{"compound": "Ca2Ru2GaSi", "space_group": "P4mm", "method": "HSE06", "volume [Å³ per atom]": 20.7}
{"compound": "TaNbMo3", "space_group": "R3m", "method": "HSE06", "volume [Å³ per atom]": 16.3}
{"compound": "trigonal elemental selenium", "space_group": "P3121", "system": "-2% (10-10) biaxial strain", "method": "rev-vdW-DF2", "volume [Å³ per atom]": 24.9, "observed": "unstrained Se (P3221): volume 27.10 Å³/atom (diffraction)"}
{"compound": "La3YO", "space_group": "Pm-3m", "system": "under an applied pressure of 1 GPa", "method": "r²SCAN+SOC", "volume [Å³ per atom]": 27.5}
{"compound": "AgAu5Sn2", "space_group": "I4/mmm", "method": "HISS", "volume [Å³ per atom]": 18.9}
{"compound": "MgMoN2", "space_group": "P63/mmc", "method": "PET-OMat-S+D3(BJ) (machine-learned potential)", "volume [Å³ per atom]": 9.5, "observed": "volume 9.68 Å³/atom (298 K, diffraction)"}
{"compound": "WRu2In", "space_group": "P4/mmm", "method": "optB86b-vdW", "volume [Å³ per atom]": 15.7}
{"compound": "Cd2HfO4", "space_group": "C2/m", "system": "+1.5% (001) biaxial strain", "method": "HSE06", "volume [Å³ per atom]": 14.5}
{"compound": "magnesium aluminum oxide spinel", "system": "[110] axis strained uniaxially by +0.8%", "method": "rigid-ion Morse (force field)", "volume [Å³ per atom]": 9.4, "observed": "unstrained MgAl2O4 (Fd-3m): volume 9.42 Å³/atom (diffraction)"}
{"compound": "AgHg2InSe4", "space_group": "I-42m", "system": "-1% (001) biaxial strain", "method": "rev-vdW-DF2", "volume [Å³ per atom]": 29.6}
{"compound": "TiSi3C4", "space_group": "R3m", "method": "vdW-DF-cx", "volume [Å³ per atom]": 11.2}
{"compound": "Rh2Ir", "space_group": "Immm", "method": "PBEsol", "volume [Å³ per atom]": 13.7}